Compound  Space group  Case  Method  Remark  Average volume per atom [Å³ per atom]  measured
trigonal In2CF2  P-3m1, #164  -  DFT-PBEsol  -  13.1  -
trigonal hafnium zirconium vanadium nitride HfZr4VN6  P3m1, #156  -  N12  not the ground state; doubtful  11.1  -
cubic magnesium indium nitride Mg6In2N  Fm-3m, #225  -  DFT-r2SCAN  -  19.2  -
Ca2HgZnTe4  R3m  -  vdW-DF2  -  41.5  -
monoclinic Cu2In2S3Te  C2, #5  -  PET-MAD-S 1.6+D3(BJ) (machine-learned potential)  -  22.8  -
orthorhombic barium strontium lead oxide BaSrPb2O6  Imm2, #44  -  DFT-HSE06  -  15.1  -
rhombohedral cesium bromide CsBr3  R-3m, #166  -  HISS  -  38.5  -
trigonal Sn2GeSi5  P3m1, #156  under biaxial strain of +1.6% in the (0001) plane  PET-OMat-S (machine-learned potential)  -  25.1  -
zinc-blende AlAs  F-43m  +3% uniaxial strain along [110]  CHGNet 0.3.0 (machine-learned potential)  -  23.6  unstrained AlAs (F-43m): volume = 22.67 Å³/atom (diffraction)
trigonal Fe5In intermetallic  P-3m1, #164  -  DFT-r2SCAN  -  13.2  -
orthorhombic YRuCu intermetallic  Imma, #74  under biaxial strain of +2% in the (001) plane  HISS  -  17.4  -
Ce3YO  Pm-3m  at 0.5 GPa  DFT-PBEsol  -  22.8  -